HSE06 hybrid DFT predicts that mercury telluride in C2/c, monoclinic has a calculated smallest direct gap of 1.29 eV. As measured, HgTe (F-43m) has a band gap of 0 eV (a semimetal, at an unstated temperature). r2SCAN meta-GGA predicts that TlTaCl6 in F-43m (no spin) has a B_0 of 11 GPa.